Simulation summary

Compound	Symmetry	Case	experiment	Theory	Remark	Mean atomic volume [Å³ per atom]
monoclinic ScCrW4	Cm, No. 8	-	-	PET-OMAD-S (machine-learned potential)	-	16
tetragonal Sn3Ge3Se5Te	P4mm, No. 99	-0.8% (001) biaxial strain	-	DFT-HSE06	-	26
Pd3S	Cmcm	+1% biaxial strain in the (010) plane	-	MACE-MPA-0 (machine-learned potential)	-	16
tetragonal Y2CuZn4Ga3	P-4m2, No. 115	-2% (100) biaxial strain	-	r²SCAN+SOC	-	17
triclinic C18H4Cl4As4S4	P-1, No. 2	pressure: 0.5 GPa	-	DFT (LDA)	-	14
cubic Cu3NiTe4	P-43m, No. 215	-	-	SevenNet-l3i5 (machine-learned potential)	-	23
monoclinic Ta2Mn4FeIr	Pm, No. 6	-	-	MACE-MPA-0 (machine-learned potential)	not the ground state	14
rhombohedral CaLi4Sb2	R-3m, No. 166	-	-	DFT-r2SCAN	-	22
rhombohedral CaCoNi2Ga4	R-3m, No. 166	-0.75% (10-10) biaxial strain	-	DFT-r2SCAN	-	15
TaMn2Ga	P4/mmm	+1.2% biaxial strain in the (001) plane	-	rMS-RPBEl	-	13
hexagonal TiAl2	P6422, No. 181	-	TiAl2 (Cmmm): volume = 16.09 Å³/atom (diffraction)	DFT-r2SCAN	-	17
rhombohedral CuAl4MnSe8	R3m, No. 160	-	-	PET-OMat-S (machine-learned potential)	-	21
InGa7Te2Se6	P3m1	at 2 GPa	-	rev-vdW-DF2	-	25
orthorhombic K4AuI2Cl	Imma, No. 74	-	-	DFT-PBEsol	-	38
trigonal MnSe (manganese monoselenide)	P-3m1, No. 164	+1% (0001) biaxial strain	unstrained MnSe (P63mc): volume = 24.70 Å³/atom (diffraction)	rev-vdW-DF2	-	23
Ta8Ni	I4/mmm	-	-	DFT-PBEsol	-	17
monoclinic In2VF6	C2/m, No. 12	ferromagnetic configuration	-	DFT-PBEsol	-	16
Ir3Si	I4/mcm	-	-	PET-MAD-S 1.6 (machine-learned potential)	-	14
hexagonal HfPdP	P-62m, No. 189	-	-	DFT-r2SCAN	-	16
trigonal V2TiSi2C5	P3m1, No. 156	+0.5% (0001) biaxial strain	-	mBEEF	-	11
Nb2SiSTe	P3m1	-	-	optB88-vdW	-	21
cubic AuIn2	Fm-3m, No. 225	-	volume = 22.91 Å³/atom (diffraction)	OFR2	-	23
monoclinic Sc2CuAgO4	C2/m, No. 12	pressure: 1.5 GPa	-	DFT-r2SCAN	-	13
tetragonal MnPd5Sb	P4/mmm, No. 123	-	-	DFT (LDA)	-	16
tetragonal BaWO4 (barium tungsten oxide)	I41/amd, No. 141	-	-	LAK	-	20
monoclinic C4H12Br4CuN2	C2/c, No. 15	pressure: 3 GPa	-	rVV10	-	11
orthorhombic Y3NbO7	Cmcm, No. 63	+1.6% (001) biaxial strain	-	DFT-HSE06	-	13
rhombohedral Pb2SnCdTe4	R-3m, No. 166	-	-	PET-OMAD-S (machine-learned potential)	-	31
chalcopyrite CGSe	-	+0.8% (110) biaxial strain	unstrained CuGaSe2 (I-42d): volume = 21.76 Å³/atom (293 K, diffraction)	DFT-r2SCAN	-	22
orthorhombic Hf4TiAl3	Fmmm, No. 69	-	-	optPBE-vdW	-	19
hexagonal CaInPb	P63/mmc, No. 194	pressure: 2 GPa	-	r²SCAN+SOC	-	27
anti-ThCr2Si2-type Gd2BiO2	-	-	-	DFT-HSE06	-	21